formula & symmetry & case & theory & remark & calculated minimum direct band gap [eV] & experiment \\
\hline
monoclinic Ga4SSe2Te & Cm, No. 8 & - & HSE06@PBE & - & 1.288 & - \\
orthorhombic GeS8Sb2Sc2Sn & C222, No. 21 & - & DFT (PBE) & - & 0.254 & - \\
monoclinic Al2As3Ga4P3 & Cm, No. 8 & - & HSE06@PBE & - & 1.708 & - \\
cubic AuCl6Na2Y & Fm-3m, No. 225 & - & hybrid DFT (HSE06) & - & 3.772 & - \\
monoclinic LuO9Ta3 & P21/m, No. 11 & - & LAK & - & 4.245 & - \\
PbCl2-type barium iodide & - & - & PBE0 & - & 5.176 & - \\
monoclinic AlN3Sc2 & C2/m, No. 12 & - & DFT-LDA & - & 0.359 & - \\
tetragonal AsIn2P & P-4m2, No. 115 & - & PBE0 & - & 1.601 & - \\
hexagonal AlGaIn2O6 & P-6m2, No. 187 & (0001) plane strained biaxially by +0.5% & PBE0@PBE & - & 4.133 & - \\
2H-lead iodide & - & (0001) plane strained biaxially by +3% & GW (G0W0@PBE) & - & 3.029 & unstrained PbI2 (hexagonal, P-3m1): band gap 2.32 eV (298 K) \\
MgZnO2 & R-3m & -1.5% biaxial strain in the (0001) plane & DFT (r2SCAN) & - & 3.797 & MgZnO2 (alloy, P63mc): band gap 4.5 eV (film) \\
Na2H3CO4F & P21/m & +1% biaxial strain in the (010) plane & HSE06@PBE & - & 7.134 & - \\
orthorhombic Hf3O8Zr & Amm2, No. 38 & - & PBE0@PBE & - & 7.229 & - \\
trigonal Ga2InN3 & P3m1, No. 156 & (0001)-plane biaxial strain: +3%, cell clamped out of plane & HSE06@PBE & - & 1.283 & - \\
Mg2Pt3O8 & R-3m & - & PBE0@PBE & - & 4.203 & - \\
rhombohedral lithium indium telluride & R3m, No. 160 & - & DFT (PBE) & doubtful: the gap is so narrow that the bands may be crossed or inverted & 0.103 & LiInTe2 (tetragonal, I-42d): band gap 1.5 eV (direct) \\